Computed values

Fe$_{5}$W [P$\bar{6}$2m] / r2SCAN meta-GGA (remark: doubtful) / mass per unit volume 11.71 g/cm^3 / average nearest-neighbour interatomic distance 2.444 Å / lattice parameter a 4.367 Å / c 3.977 Å / mean bond length between the Fe site and its 12 nearest neighbours 2.488 Å
Au$_{4}$BiSbSn$_{2}$ [Cccm] / DFT (PBEsol) / ΔH$_{f}$ -0.08 eV/atom
AlGeO$_{5}$Y [Pbam], biaxially strained by +1.5% in the (010) plane / DFT (PBEsol) / volume 10.8 Å3/atom
In$_{2}$N$_{5}$Sc$_{2}$Y [R3m], uniaxially strained by +2.25% along [0001] / PET-OMAD-S (machine-learned potential) / volume 12.5 Å3/atom
CHI$_{3}$ [P6$_{3}$], 3 GPa / DFT-LDA / hole eff. mass (directional harmonic avg.) 0.476 m_0
C$_{4}$H$_{5}$N$_{3}$Se [P$\bar{1}$], 1.5 GPa / r2SCAN+D3(BJ) / theoretical energy gap 3.47 eV
alpha-PbO2-type germanium oxide [Pbcn] / HSE06 hybrid DFT / Debye temperature derived from elastic moduli 768.7 K; vs experiment: GeO2 (amorphous): Debye temperature 309 K (low-temperature limit)
ordered AlP$_{0.8}$Sb$_{0.2}$ [R3m] / HSE03 / theoretical smallest direct gap 1.277 eV
AgSbSr$_{2}$ [Fm$\bar{3}$m] / HSE06 hybrid DFT / theoretical energy gap 0.28 eV
PtPdCuGa [P4mm] / r2SCAN meta-GGA / Debye temperature derived from elastic moduli 285.3 K
θ-Al$_{2}$Cu, uniaxially strained by -2.25% along [100] / EAM (force field) / volume 14.6 Å3/atom; vs experiment: unstrained Al2Cu (I4/mcm): volume 14.96 Å³/atom (diffraction)
ordered Hf$_{0.5}$Zr$_{0.5}$Fe$_{2}$ [P$\bar{3}$m1], cell parameters taken from HfTiFe$_{4}$ / DFT (PBEsol) / D(E) averaged from about 0.4 eV below to about 0.4 eV above E$_{F}$ 1.128 states/eV per atom / spin polarization ratio near the Fermi energy -10.94 % / shear modulus (VRH average) 80.98 GPa / modulus of elasticity (Hill average) 195.3 GPa / single-crystal elastic constant C11 199.0 GPa / single-crystal elastic constant C12 44.00 GPa